crystal	space group	experimental value	functional	volume by AFQMC [Å³ per atom]	correction by AFQMC to the volume [%]	bulk modulus by AFQMC [GPa]
Al2CaO4	P21/m	Al2CaO4 (P21/c): volume 12.76 Å³/atom (diffraction)	AFQMC on the volume (with the RPA's size correction)	10.85	0.7	159.5
Be2CuGaSe4	I-4	-	AFQMC on the volume (with the RPA's size correction)	19.10	-1.1	80.8